First-principles data

r2SCAN+rVV10 run on TlBiSe2 (P6_3/mmc) finished: shear modulus = 20 GPa, Young's modulus = 52 GPa
r2SCAN+rVV10 run on VSeS (P6_3mc) finished: shear modulus = 27 GPa, Young's modulus = 68 GPa
r2SCAN+U run on LiNi2O(PO4) (Cc) finished: shear modulus = 66 GPa, Young's modulus = 171 GPa
r2SCAN+rVV10 run on Ca2SnS4 (P2/m) finished: shear modulus = 32 GPa, Young's modulus = 82 GPa
DFT (PBEsol) run on RbLuPtTeO7 (Ima2) finished: shear modulus = 81 GPa, Young's modulus = 206 GPa
r2SCAN+rVV10 run on Cr4Pd (I4/mmm) finished: shear modulus = 83 GPa, Young's modulus = 201 GPa
DFT (r2SCAN) run on CoTeO4 (P21/c) finished: shear modulus = 89 GPa, Young's modulus = 226 GPa
DFT (r2SCAN) run on Y3NiBS7 (P6_3) finished: shear modulus = 39 GPa, Young's modulus = 99 GPa
DFT (r2SCAN) run on AlB2-type CrB2 (P6/mmm) finished: shear modulus = 198 GPa, Young's modulus = 460 GPa [measured: shear modulus = 175 GPa (single crystal, 300 K, rectangular parallelepiped resonance), Young's modulus = 422.5 GPa (single crystal, 300 K, rectangular parallelepiped resonance)]
DFT (r2SCAN) run on Ga2O3 (Immm) finished: shear modulus = 94 GPa, Young's modulus = 241 GPa [measured: Ga2O3 (β, C2/m): shear modulus = 88 GPa (single crystal), Young's modulus = 228 GPa (single crystal)]
DFT (r2SCAN) run on CaY2O4 (Fd-3m) finished: shear modulus = 49 GPa, Young's modulus = 131 GPa
DFT (r2SCAN) run on WCo3B2 (R-3m) finished: shear modulus = 153 GPa, Young's modulus = 392 GPa
DFT (r2SCAN) run on CsBaSi2NH6F22 (P1) finished: shear modulus = 5 GPa, Young's modulus = 14 GPa
DFT (r2SCAN) run on Ti3Fe3N (Fd-3m) finished: shear modulus = 119 GPa, Young's modulus = 291 GPa
DFT (r2SCAN) run on La2Mn3Ni4Ga3 (P6/mmm) finished: shear modulus = 50 GPa, Young's modulus = 128 GPa
r2SCAN+U run on FeRuO4 (I41md) finished: shear modulus = 89 GPa, Young's modulus = 235 GPa
r2SCAN+U run on Na2CuCoF7 (C2/c) finished: shear modulus = 31 GPa, Young's modulus = 80 GPa
r2SCAN+U run on LiCuFeAlO4 (P3m1) finished: shear modulus = 72 GPa, Young's modulus = 186 GPa
DFT (r2SCAN) run on Ni3AlSi2 (P6/mmm) finished: shear modulus = 96 GPa, Young's modulus = 244 GPa
r2SCAN+U run on AlV2F9 (P-3m1) finished: shear modulus = 58 GPa, Young's modulus = 150 GPa
DFT (r2SCAN) run on YPdGe (Imm2) finished: shear modulus = 52 GPa, Young's modulus = 133 GPa
DFT (r2SCAN) run on beta-VO(PO4) finished: shear modulus = 38 GPa, Young's modulus = 91 GPa
DFT (r2SCAN) run on Co6BeSi12 (Cm) finished: shear modulus = 97 GPa, Young's modulus = 247 GPa
DFT (r2SCAN) run on Zr2Mn3Bi (P63/mmc) finished: shear modulus = 64 GPa, Young's modulus = 154 GPa